First-principles data

Fe2AlB2 [Pbam]
functional: DFT (r2SCAN)
magnetic moment per atom: 0.60 μB per atom
lab value: Fe2AlB2 (orthorhombic Fe2AlB2 type, Cmmm): saturation moment per atom 0.5 μB (powder, SQUID magnetometry)

trigonal NiTc2O8 [P-3m1]
functional: r2SCAN+U+rVV10
remark: the magnetic order is undecided
magnetic moment per atom: 0.18 μB per atom

hexagonal Hf3Sn [P6_3/mmc]
functional: DFT (PBEsol)
magnetic moment per atom: 0.00 μB per atom

Cu2TiAl [Fm-3m]
functional: DFT (r2SCAN)
magnetic moment per atom: 0.00 μB per atom

monoclinic Li2CO3·H2O [P2_1/c]
functional: r2SCAN+rVV10
magnetic moment per atom: 0.00 μB per atom

InTaN2 [P4/nmm]
functional: DFT (r2SCAN)
magnetic moment per atom: 0.00 μB per atom

rhombohedral Mg3Sc4N6 [R-3m]
functional: DFT (r2SCAN)
magnetic moment per atom: 0.00 μB per atom

tetragonal CuZnBeAlTe4 [I-4]
functional: r2SCAN+rVV10
magnetic moment per atom: 0.00 μB per atom

hexagonal BSe [P6_3mc]
functional: HSE06+D3
magnetic moment per atom: 0.00 μB per atom

Pt4Au7Cd [P3m1]
functional: DFT (r2SCAN)
magnetic moment per atom: 0.00 μB per atom

triclinic Ag4SnGe3P4H12I8Br4 [P1]
functional: HSEsol
magnetic moment per atom: 0.00 μB per atom

tetragonal PdBi3 [I4/mmm]
functional: DFT-LDA
magnetic moment per atom: 0.00 μB per atom

Mg4InSbTe4 [P21]
functional: hybrid DFT (HSE06)
magnetic moment per atom: 0.00 μB per atom

tetragonal Ni5BeGa2B2 [P4/mbm]
functional: DFT (r2SCAN)
magnetic moment per atom: 0.00 μB per atom

CuCo3Te6 [P-31m]
functional: r2SCAN+rVV10
magnetic moment per atom: 0.00 μB per atom

CdZn2O3 [Cmc21]
functional: DFT (r2SCAN)
magnetic moment per atom: 0.00 μB per atom

Nd2Ir2O7 [P21]
functional: DFT (r2SCAN)
remark: 4f moments left out; the magnetic order is undecided
magnetic moment per atom: 0.18 μB per atom

Cd2PdO4 [P4122]
functional: DFT (r2SCAN)
magnetic moment per atom: 0.00 μB per atom

Sm2Mo3O12 [C2/c]
functional: hybrid DFT (HSE06)
remark: 4f moments left out
magnetic moment per atom: 0.00 μB per atom

rhombohedral Ag13Sb12O37 [R3]
functional: DFT (r2SCAN)
remark: the magnetic order is undecided
magnetic moment per atom: 0.02 μB per atom

tetragonal CdInAlSnN4 [I-4]
functional: DFT (r2SCAN)
magnetic moment per atom: 0.00 μB per atom

hexagonal Hf2Sb [P6_3/mmc]
functional: DFT (r2SCAN)
remark: the magnetic order is undecided
magnetic moment per atom: 0.06 μB per atom

monoclinic SrCaU2O8 [C2/m]
functional: DFT (r2SCAN)
magnetic moment per atom: 0.00 μB per atom

SrLa2O4 [Fd-3m]
functional: hybrid DFT (HSE06)
magnetic moment per atom: 0.00 μB per atom